Computed values

| Compound | Space group | Case | Theory | Remark | Result | expt. |
|---|---|---|---|---|---|---|
| SnAu2Ag | F-43m | - | RPBE | - | heat of formation 0.0 eV atom⁻¹ | - |
| HfSi3C2Ge2 | R3m | - | PET-OMat-S (machine-learned potential) | - | heat of formation 0.1 eV atom⁻¹ | - |
| Pb3GeO4 | Cm | lattice fixed to that of Sn3GeO4 | DFT-LDA | - | theoretical E_g^dir 1.618 eV | - |
| Fe3PdN | Pm-3m | +1.2% biaxial strain in the (001) plane | DFT (PBE) | - | magnetization M 1.7 μB per atom | - |
| Nb3TaAs2P2 | Cm | +0.8% uniaxial strain parallel to [100] | DFT (PBE) | - | longest Nb–neighbour distance in the first coordination sphere 2.637 angstrom; mean ε_trans -0.204 % | - |
| alpha-AuO2F6 | - | - | vdW-DF-C09 | - | mean atomic volume 13 Å³ per atom | volume 13.27 Å³/atom (diffraction) |
| AlLu4LiSe8 | F-43m | under biaxial strain of +1.2% in the (110) plane | DFT (PBE) | - | electron band mass 0.26 mₑ | - |
| CdNb | Pmma | under biaxial strain of +0.5% in the (001) plane | CHGNet 0.3.0 (machine-learned potential) | - | energy difference ΔE with respect to the unstrained lattice 0.471 meV per atom; mean in-plane normal stress in the tension-positive convention 0.804 GPa | - |
| HgZn3S4 | P3m1 | - | DFT (PBEsol) | doubtful | total (electronic + ionic) dielectric constant 11 | - |
| Co3Ir3MoTa | Pm | - | r2SCAN meta-GGA | - | mean density of states in a window of roughly ±0.2 eV centred on E_F 0.534 states/eV per atom; DOS spin polarization near E_F 5.24 %; largest local magnetic moment (spin contribution) 1.429 μ_B | - |
| Al6Ti2Ta | C222 | - | DFT-LDA | - | mean density of states in a window of roughly ±0.2 eV centred on E_F 1.106 states/eV per atom | - |
| Li5TaS5 | C2/m | - | DFT (PBE) | doubtful | reciprocal of the direction-averaged inverse hole effective mass 0.764 mₑ | - |
| In8Ni2Fe3 | I-42m | - | DFT (PBE) | - | heat of formation 0.2 eV atom⁻¹ | - |
| TiO2 | P42/nmc | at 8 GPa | DFT (PBE) | - | theoretical energy band gap 2.4 eV | TiO2 (phase not stated) at ambient pressure: band gap 3.03 eV (0 K, direct) |
| GeSiO4 | F-43m | - | DFT (PBEsol) | doubtful | mean atomic volume 19 Å³ per atom | - |
| SnZrBa2O6 | P4/mmm | - | DFT (PBEsol) | - | theoretical E_g^dir 3.495 eV | BaZr0.5Sn0.5O3 (alloy, Pm-3m): band gap 4.2 eV (UV-vis diffuse reflectance at room temperature) |
| Zn2AsF | R3m | - | DFT (PBEsol) | - | heat of formation -0.7 eV atom⁻¹ | - |
| GaInSTe | Fmmm | - | DFT (PBEsol) | doubtful: the k-mesh, or the interpolation on it, may be too coarse | mean atomic volume 25 Å³ per atom | - |
| WGeO4 | Pnna | - | HSE06@PBE | - | theoretical energy band gap 2.3 eV | - |
| BaSO3 (barium sulfite) | P2_1/m | - | DFT (PBEsol) | without LO-TO splitting | maximum zone-center phonon frequency (no LO-TO splitting) 929 cm-1 | - |
| Ga2Fe15Y2 | R-3m | - | DFT (PBE) | - | heat of formation -0.1 eV atom⁻¹ | - |
| HgY | Pm-3m | - | DFT (PBEsol) | - | Fermi velocity averaged over the Fermi surface 3.300 10⁵ m/s | - |
| InMn3Ti3As | Amm2 | - | DFT (PBEsol) | doubtful | mean density of states in a window of roughly ±0.2 eV centred on E_F 0.800 states/eV per atom; DOS spin polarization near E_F -20.54 %; largest local magnetic moment (spin contribution) 2.365 μ_B | - |
| GaAlP2 | R3m | - | DFT (PBEsol) | - | density 3.247 g cm⁻³; average distance from each atom to its closest neighbor 2.360 angstrom; length of lattice vector a 3.857 angstrom; cell length c 37.78 angstrom; average nearest-neighbor distance at the 4-coordinate P site 2.362 angstrom | - |